Computed values

Formula	Space group	Case	Method	Result	experiment
Sn2SSeTe2	P3m1, no. 156	-	r²SCAN+D3(BJ)	cell parameter a 3.940 angstrom; cell parameter along the c axis 12.50 angstrom; mass density 5.963 g/cm^3; average nearest-neighbour interatomic distance 2.775 angstrom; minimum first-shell distance around S 2.674 angstrom; longest S bond length in the first coordination shell 2.674 angstrom	-
ordered InP0.2Sb0.8	R3m, no. 160	-1.5% biaxial strain parallel to (0001)	r2SCAN meta-GGA	cell parameter a 4.479 angstrom; cell parameter along the c axis 56.22 angstrom; mass density 5.570 g/cm^3; average nearest-neighbour interatomic distance 2.731 angstrom; minimum first-shell distance around In 2.562 angstrom; longest In bond length in the first coordination shell 2.843 angstrom	-
baddeleyite-type NbNO	-	-	r2SCAN meta-GGA	cell parameter a 4.982 angstrom; lattice parameter b 5.040 angstrom; cell parameter along the c axis 5.196 angstrom; mass density 6.348 g/cm^3; average nearest-neighbour interatomic distance 2.008 angstrom; cell angle beta (conventional cell) 99.71 °	a = 4.97, b = 5.033, c = 5.193 Å (298 K, X-ray diffraction, on the paper's own axes)
SeICl	P1, no. 1	-	r²SCAN+D3(BJ)	cell parameter a 5.658 angstrom; lattice parameter b 6.065 angstrom; cell parameter along the c axis 6.511 angstrom; mass density 3.651 g/cm^3; average nearest-neighbour interatomic distance 2.461 angstrom; mean Cl NN distance 2.495 angstrom	-
ordered PbGe0.25Sn0.75	Cmm2, no. 35	under uniaxial strain of +1.2% in the [001] direction	r2SCAN meta-GGA	cell parameter a 9.274 angstrom; lattice parameter b 9.385 angstrom; cell parameter along the c axis 6.801 angstrom; mass density 7.055 g/cm^3; average nearest-neighbour interatomic distance 2.808 angstrom; minimum first-shell distance around Pb 2.793 angstrom	-
chalcopyrite ZnGeAs2	-	-	DFT (PBEsol)	cell parameter a 5.655 angstrom; cell parameter along the c axis 11.19 angstrom; mass density 5.344 g/cm^3; average nearest-neighbour interatomic distance 2.438 angstrom	a = 5.671, c = 11.153 Å (experimental value quoted from earlier work), density = 5.26 g/cm³ (298 K, pycnometry)
MgNi2Al	P4/mmm	-	r2SCAN meta-GGA	cell parameter a 2.883 angstrom; cell parameter along the c axis 6.127 angstrom; mass density 5.501 g/cm^3; average nearest-neighbour interatomic distance 2.504 angstrom; minimum first-shell distance around Mg 2.651 angstrom; longest Mg bond length in the first coordination shell 3.063 angstrom	-
monoclinic Y2O3	C2/m, no. 12	under uniaxial strain of +2.25% in the [100] direction	HSE06 hybrid DFT	cell parameter a 14.25 angstrom; lattice parameter b 3.452 angstrom; cell parameter along the c axis 8.567 angstrom; mass density 5.433 g/cm^3; average nearest-neighbour interatomic distance 2.233 angstrom; minimum first-shell distance around Y 2.193 angstrom	Y2O3 (C2/m): a = 13.892, b = 3.494, c = 8.614 Å (synchrotron powder XRD, on the paper's own axes); unstrained Y2O3 (monoclinic, C2/m): density = 5.41 g/cm³ (theoretical (X-ray) density)